cubic ClCsO4
functional: HSE
calculated band gap Eg: 7.06 eV

trigonal S3SeTi2 (No. 156)
functional: DFT-LDA
lowest ω_opt(Γ) (< 0 if imaginary): 43.78 cm⁻¹

Ni
functional: GGA-PBE
magnetization M: 0.65 Bohr magnetons per atom
measured: saturation moment per atom = 0.62 μB (experimental value quoted from the CRC Handbook)

trigonal N4NbTa2Ti (No. 156), -0.5% biaxial strain in the (0001) plane
functional: GGA-PBEsol
a-axis length: 2.927 angstrom
lattice parameter c: 21.77 angstrom
calculated density: 11.49 g/cm³
mean nearest-neighbour (NN) spacing: 2.161 angstrom
shortest Ti–X distance (X in the first shell): 2.128 angstrom
longest center-to-vertex distance in the Ti coordination polyhedron: 2.147 angstrom